## cubic Li4NiF7 in F-43m
DFT-r2SCAN results
magnetic moment: 0.20 Bohr magnetons per atom

## L10 NiPt in P4/mmm, ferromagnetic configuration
DFT-r2SCAN results
magnetic moment: 0.61 Bohr magnetons per atom
lab value: NiPt (disordered, Fm-3m): saturation moment per atom 0.25 μB (disordered, vibrating sample magnetometer)

## tetragonal BaFe2PbO6 in P4/mmm, (001)-plane biaxial strain: -2.4%
DFT-PBEsol results
magnetic moment: 0.68 Bohr magnetons per atom

## cubic Ni3Ge2Si3As6 in I-43m
DFT-PBE results
magnetic moment: 0.00 Bohr magnetons per atom

## Sr2RuNbO6 in P4/mmm
SCAN results
magnetic moment: 0.00 Bohr magnetons per atom

## LuScNiO4 in I4mm
LAK results
magnetic moment: 0.27 Bohr magnetons per atom

## CoPd2Ni3 in Amm2, -1.2% biaxial strain in the (001) plane
vdW-DF-cx results
magnetic moment: 0.74 Bohr magnetons per atom

## rhombohedral CdMn2SnO6 in R3, using the CoMn2SnO6 cell parameters
DFT-PBE results
magnetic moment: 0.80 Bohr magnetons per atom

## double perovskite barium ferromolybdate
RPBE results
magnetic moment: 0.40 Bohr magnetons per atom
lab value: saturation moment per atom 0.36 μB (powder, SQUID magnetometry)

## monoclinic MnFeGaAs in P21, (010)-plane biaxial strain: +0.75%
DFT-r2SCAN results
magnetic moment: 1.05 Bohr magnetons per atom

## tetragonal FeMn2CGe in P4/mmm, using the FeMn2CSn cell parameters
DFT-PBEsol results
magnetic moment: 0.74 Bohr magnetons per atom

## cubic PtFe in Pm-3m, at a pressure of 7.5 GPa
DFT (LDA) results
magnetic moment: 1.70 Bohr magnetons per atom
lab value: PtFe (P4/mmm) at ambient pressure: net moment 1.7 μB/atom